Simulation summary

Cs4ZnAs2(11-20) surface [R-3m], 9.2 Å thick film
functional: r2SCAN meta-GGA
IP: 2.4 eV

LaAuO3(1 0 0) surface [P21/m], 15.3 Å thick film
functional: BEEF-vdW
IP: 4.5 eV

GaAlSe3, neutral Al on the Ga site (Al_{Ga}) in a sheet, 30-atom supercell
functional: r2SCAN meta-GGA
remark: doubtful
IP: 6.6 eV

wurtzite MnTe(11-20) surface, 4.4 Å thick film
functional: DFT-LDA
remark: not the ground state
IP: 4.8 eV
observed: MnTe (P63mc): ionisation energy = 5 eV (film, UPS work function plus XPS valence-band maximum)

PbAt2 [R-3m], sheet, layer count 3
functional: r²SCAN+rVV10+SOC
IP: 5.1 eV

double perovskite Ca2AlTaO6(0 1 0) surface, 8.1 Å thick film
functional: DFT (PBEsol)
IP: 5.9 eV

In2Al2P3As(11-20) surface [P3m1], 6.1 Å thick film
functional: HSE06 hybrid DFT
IP: 6.0 eV

Ta2SnO6 [C2/m], (110) surface, 7.1 Å film
functional: HISS+SOC
IP: 6.7 eV

Mg3ZnO4 [Imm2], (100) surface, 3.5 Å film
functional: HSE06 hybrid DFT
IP: 6.1 eV

FeGeO3 clinopyroxene [C2/c], (110) surface, 13.0 Å film
functional: HSE06 hybrid DFT
IP: 5.4 eV

Mg2ZnO3 [Cmc21], (100) surface, 14.7 Å film
functional: HSEsol
IP: 6.5 eV

Cs2CaClI3(1 0 0) surface [Immm], 10.7 Å thick film
functional: r2SCAN meta-GGA
IP: 5.6 eV

pseudobrookite Sc2TiO5(0 0 1) surface, 15.0 Å thick film
functional: r2SCAN meta-GGA
IP: 7.6 eV

ordered Mg0.5Cd0.5Te(11-20) surface [R3m], 9.2 Å thick film
functional: HSE06 hybrid DFT
IP: 6.0 eV

BaSrTe2 [R3m], (11-20) surface, 4.7 Å film
functional: PBEsol+D3(BJ)
IP: 4.1 eV

AgSbTe2(0 1 0) surface [C2/m], 8.6 Å thick film
functional: r2SCAN meta-GGA
IP: 4.3 eV

BiTeS(0 0 1) surface [C2/m], 22.5 Å thick film
functional: vdW-DF3-opt2
IP: 4.6 eV

At2Br [C2], sheet, layer count 3
functional: TASK
IP: 6.2 eV

Mg2GeSiO6(0 1 0) surface [P21/c], 5.0 Å thick film
functional: HSE06 hybrid DFT
IP: 7.1 eV

Ti2FePtSb2(1 1 0) surface [I-42d], 4.3 Å thick film
functional: r2SCAN meta-GGA
IP: 4.3 eV

CsTlCu2Cl4 [I222], (100) surface, 14.7 Å film
functional: r2SCAN meta-GGA
IP: 5.6 eV

MgSnBi2(1 1 0) surface [I-42d], 14.2 Å thick film
functional: mBEEF
IP: 4.7 eV

MgCdSSe(1 0 0) surface [Pmn21], 6.2 Å thick film
functional: MGGAC
IP: 6.5 eV

BaCrS2(1 0 0) surface [P4/nmm], 6.8 Å thick film
functional: HSE06 hybrid DFT
IP: 3.6 eV

Li4UO5(1 1 0) surface [I4/m], 9.5 Å thick film
functional: PBEsol+SOC
IP: 5.2 eV

CdBr2 [P63mc], sheet, 1-layer
functional: rVV10
IP: 7.3 eV

ordered Zr0.6Ti0.4S2 [C2/m], sheet, layer count 2
functional: r²SCAN+D3(BJ)
remark: doubtful
IP: 6.5 eV

Ge3SSeTe(0 1 0) surface [Cm], 4.0 Å thick film
functional: HSE06 hybrid DFT
IP: 5.3 eV

K2OsBr6 [C2/m], (110) surface, 11.7 Å film
functional: mBEEF
IP: 5.7 eV

Ba2CaB2S6(1 0 0) surface [C2/m], 9.9 Å thick film
functional: MS-PBEl
IP: 4.3 eV

ordered Hf0.5Ti0.5Se2(1 1 0) surface [Imma], 10.3 Å thick film
functional: DFT (PBEsol)
IP: 5.5 eV

Ba2AuP(11-20) surface [R-3m], 9.3 Å thick film
functional: r²SCAN+D3(BJ)
IP: 3.2 eV